{"formula": "β-O", "sg": "R-3m, rhombohedral", "case": "(0001) plane strained biaxially by +1%", "xc": "r2SCAN+D3(BJ)", "remark": "doubtful: two programs disagree under rVV10", "volume per atom [Å³ per atom]": 19}
{"formula": "tetragonal Sc4CoRu3C8", "sg": "I-42m, tetragonal", "case": "external pressure of 6 GPa", "xc": "r²SCAN", "volume per atom [Å³ per atom]": 11}
{"formula": "monoclinic Cs3KAg2P2", "sg": "Pm, monoclinic", "xc": "TPSS", "volume per atom [Å³ per atom]": 34}
{"formula": "rhombohedral Co2RhAl4", "sg": "R-3m, rhombohedral", "xc": "PET-OMat-S (machine-learned potential)", "volume per atom [Å³ per atom]": 14}
{"formula": "alpha-Bi2Se3", "xc": "GFN1-xTB (tight binding)", "volume per atom [Å³ per atom]": 26, "measured": "volume 28.38 Å³/atom (diffraction)"}
{"formula": "tetragonal Nb2CoCu", "sg": "I4/mmm, tetragonal", "xc": "PET-OMat-S (machine-learned potential)", "volume per atom [Å³ per atom]": 15}
{"formula": "rhombohedral ScIn2BN4", "sg": "R3m, rhombohedral", "xc": "HSE06", "volume per atom [Å³ per atom]": 13}
{"formula": "ErAgS2", "sg": "I41md", "xc": "PBEsol", "volume per atom [Å³ per atom]": 20}
{"formula": "cubic TiReFe4", "sg": "F-43m, cubic", "xc": "PBEsol", "volume per atom [Å³ per atom]": 12}
{"formula": "orthorhombic ScSnBr5", "sg": "Immm, orthorhombic", "xc": "r²SCAN", "volume per atom [Å³ per atom]": 36}
{"formula": "PdAu2CuIn2", "sg": "P3m1", "xc": "PET-OMat-S (machine-learned potential)", "volume per atom [Å³ per atom]": 18}
{"formula": "Hg5Zn2Te7", "sg": "R-3m", "xc": "PBEsol", "volume per atom [Å³ per atom]": 26}
{"formula": "rhombohedral La3InTe6", "sg": "R3m, rhombohedral", "xc": "PET-OMAD-S+D3(BJ) (machine-learned potential)", "volume per atom [Å³ per atom]": 33}
{"formula": "rhombohedral Hg4ZnS4Se", "sg": "R3m, rhombohedral", "xc": "PBEsol", "volume per atom [Å³ per atom]": 25}
{"formula": "Mo3Si4C7", "sg": "R3m", "case": "at 7.5 GPa", "xc": "SevenNet-l3i5 (machine-learned potential)", "volume per atom [Å³ per atom]": 11}
{"formula": "monoclinic Zn6SSe2Te3", "sg": "Pm, monoclinic", "case": "(001) plane strained biaxially by -3%", "xc": "PBEsol", "volume per atom [Å³ per atom]": 23}